Computed values

- Co1 Ga2 Te4 (No. 111): LDA (remark: doubtful: it includes the strain energy of another functional's geometry) E_f -0.07 eV per atom
- beta-germanium nitride, uniaxial ε_[11̄00] = +1.5%, ε⊥ = 0: HSE06@PBE calculated electronic band gap 3.43 eV
- HgS (P63mc), started as P63mc (form 2): MACE-MPA-0 (machine-learned potential) atomic volume 27.1 Å³/atom [measured: HgS (F-43m): volume = 25.05 Å³/atom (diffraction)]
- NaAuAs (P63/mmc): PET-MAD-S 1.6 (machine-learned potential) bulk modulus K 43 GPa
- C2 Hf1 O3 Zr4 (No. 166): PBE E_f -1.87 eV per atom
- ScNaF4 (R-3m), +2.4% uniaxial strain along [0001], other dimensions held: vdW-DF-cx calculated minimum vertical band gap 6.136 eV
- HfZrV2Si2Ge2 (Pmm2), -0.75% uniaxial strain along [001]: PET-OMAD-S (machine-learned potential) strain energy 0.276 meV per atom, uniaxial stress (tension positive) -0.759 GPa
- Pt1 Sb1 (No. 225): PET-MAD-S 1.6 (machine-learned potential) total-energy difference E − E_P63/mmc 195.2 meV per atom
- Fe9 Ni1 Pd2 (No. 123): EAM (force field) (remark: doubtful: it relaxed to a cell whose proportions differ from the given one's by over 8%) bulk modulus K 174 GPa
- Ge1 O4 Ti1 (No. 164), uniaxial ε_[112̄0] = +2.25%, ε⊥ = 0: PBEsol average nearest-neighbour interatomic distance 1.766 Å, shortest bond length from Ge to its first coordination sphere 1.747 Å, largest Ge–ligand distance in the first coordination shell 1.760 Å
- Ti4PtAl7 (Pmmm): PBEsol atomic volume 15.5 Å³/atom
- Ta2Mo2S5Se3 (Pm), +3% shear strain between [100] and [010]: PBE+D3(BJ) strain energy 3.833 meV per atom, shear stress 2.156 GPa
- GaAsP2, sheet, +0.75% uniaxial strain along a shortest lattice vector: WC (remark: doubtful) ionization energy 5.56 eV
- Al1 Ga5 N6 (No. 146), uniaxial strain ∥ [0001]: -0.5%: HSE06@PBE calculated electronic band gap 3.58 eV
- Cu3 Rh1 (No. 65): PET-OMAD-S (machine-learned potential) atomic volume 12.0 Å³/atom
- Al2S2Te (I41md), on the lattice of Ga2S2Te: r²SCAN orientationally averaged effective hole mass (harmonic average) 1.767 m₀